Within r2SCAN+rVV10, 4Hb-tantalum disulphide (P6₃/mmc, no. 194) is found to have a volume of 19.2 Å³/atom. In experiments on TaS2 (Fmm2), the volume is 35.06 Å³/atom (diffraction). PbGe₂Br₆ (P-31m, no. 162) was studied in r2SCAN+rVV10, where its magnetic moment equals 0.00 μB/atom. theta-tantalum(III) nitride (P-6m2, no. 187) was studied in r²SCAN, where its volume equals 10.8 Å³/atom. As measured, TaN (P-6m2) has a volume of 10.78 Å³/atom (diffraction). Ac₂Th₂O₆Te (I4/mmm, no. 139) was studied in r²SCAN, where its electronic permittivity by r2SCAN equals 5.21.